DFT results

Zr2Ti2CN3 [R3m], neutral Ti vacancy (next to 6 N), 32-atom cell, from the pure elements by GGA-PBEsol => energy of formation 4.13 eV
ScBiO2Se [Cmcm] by r²SCAN => volume 17.0 Å³/atom
LiCa4GaAs4(010) [Cm], 4.2 Å film by PBE+D3(BJ) => calculated electronic band gap 1.04 eV
YIn3, (111)-oriented slab, about 10 Å thick, with Mg for the outermost In by r2SCAN+rVV10 (remark: doubtful) => DOS within ~0.2 eV of EF 0.740 states/eV per atom
Si2CGe [Cm] by MACE-MPA-0 (machine-learned potential) (remark: doubtful: it relaxed to a cell whose proportions differ from the given one's by over 8%) => volume 14.9 Å³/atom
PtPd(110) [I4_1/amd], 5.6 Å film by GGA-PBE => surface energy σ 1.82 J m⁻²
SrCd2P2, (0001)-oriented slab, about 15 Å thick (on the ordered crystal's own axes), with Pb for the outermost Cd by HSE06@PBE => ionization potential (IP) 3.79 eV
tantalum pentoxide [Cm] by SevenNet-0+D3(BJ) (machine-learned potential) => volume 13.0 Å³/atom [experiment: Ta2O5 (Pmmm): volume = 12.73 Å³/atom (diffraction)]
In2SeS [R3m], sheet, 2 layers by r2SCAN+rVV10 (remark: doubtful) => ionization potential (IP) 6.02 eV
Zn4Si3GeN8 [P1] by MACE-MPA-0 (machine-learned potential) => vt (polycrystal) 4.574 km s⁻¹, θD from the mean sound velocity 682.1 K
SnSi5 [P3m1] by GGA-PBE => B0 75 GPa
GaSb, (110) film, about 9 Å thick, with As for the outermost Sb by PBEsol+D3 => electron affinity χ 3.98 eV